We ran HSE06 on SrSn3S4 in Cmc21 and found that its calculated energy gap is 1.53 eV. We ran DD-RSH-CAM with spin-orbit coupling on tetragonal CdZnSe2 in P-4m2, #115 and found that its calculated energy gap is 2.01 eV. Experiment gives CdZnSe2 (alloy, F-43m) a band gap of 2.1 eV (experimental value quoted from Adachi's 2009 compilation). We ran r2SCAN on brannerite-type magnesium metavanadate and found that its calculated energy gap is 2.98 eV. We ran DD-r²SCANH with spin-orbit coupling on trigonal BaZrTeO6 in P312, #149 and found that its calculated energy gap is 5.89 eV. We ran r²SCAN+rVV10 on monoclinic ThN2H2 in P2_1/m, #11 and found that its calculated energy gap is 2.90 eV. We ran r2SCAN on hexagonal Rh2PbTe in P-6m2, #187 and found that its calculated energy gap is 0.00 eV. We ran r²SCAN+rVV10 on SrSnAs2 in P2/m and found that its calculated energy gap is 0.00 eV. When orthorhombic SrCu2GeSe4 in Ama2, #40 is calculated with HSE06, the calculated energy gap is 1.71 eV. We ran HSE06 on RbSn2Te2Cl in Pmn21 and found that its calculated energy gap is 1.07 eV. When Al3BPN3 in P3m1 is calculated with HSE06, the calculated energy gap is 1.79 eV. We ran r²SCAN+rVV10 on BaNiPb3 in I4mm and found that its calculated energy gap is 0.00 eV. When CsSrH3 in Pm-3m is calculated with HSE06, the calculated energy gap is 3.83 eV. We ran HSE06 on tetragonal lanthanum fluoride sulfide in P4/nmm, #129 and found that its calculated energy gap is 2.39 eV. Experiment gives it an optical gap of 2.8 eV (at an unstated temperature). When trigonal ScZr2W6 in P-3m1, #164 is calculated with PBE, the calculated energy gap is 0.00 eV. When monoclinic YGeBr2Cl3 in P2_1/m, #11 is calculated with HSE06, the calculated energy gap is 4.44 eV. When TaPtGe in Pnma is calculated with r2SCAN, the calculated energy gap is 0.00 eV.